According to PET-OMAD-S (machine-learned potential), ordered PbS₀.₅Se₀.₅ (space group P4mm) has a cell volume per atom of 27.1 Å³/atom. According to DFT-r2SCAN, the V(O) (q = 0) defect (next to 2 Cu and 2 Sn) in CuSn₃O₄ (space group Pmm2) (32-atom supercell) has a density of states within about 0.4 eV of the Fermi energy of 0.155 states/eV per atom. At the DFT-PBEsol level, a (110) film of Pt2CdZn (about 8 Å thick, with Ag for the outermost Cd) shows a density of states within about 0.2 eV of the Fermi energy of 0.390 states/eV per atom. At the DFT-PBEsol level, HfZrSiGeO8 (space group I-4) (remark: doubtful) shows a hole eff. mass (directional harmonic avg.) of 1.445 m_e. According to DFT-PBE, NbAsO₅ (niobyl arsenate) (space group P4/nmm) has an elastic stiffness coefficient c44 of 37.85 GPa and a highest phonon frequency at q = 0 for the cell used in the calculation of 962.1 cm-1. According to DFT-HSE06, the (11-20) surface of Al2PAs (space group P3m1) (5.9 Å film) has an ionization potential of 6.03 eV. At the TPSS level, ScGaS3 (space group P3m1) (remark: doubtful: it includes the strain energy of another functional's geometry) shows a formation enthalpy of -1.32 eV per atom. According to HSE06@PBE, tetragonal Na3PS4 (space group P-421c) has a computed energy band gap of 3.29 eV. In experiments on it, the band gap is 4.05 eV (powder, UV-vis diffuse reflectance).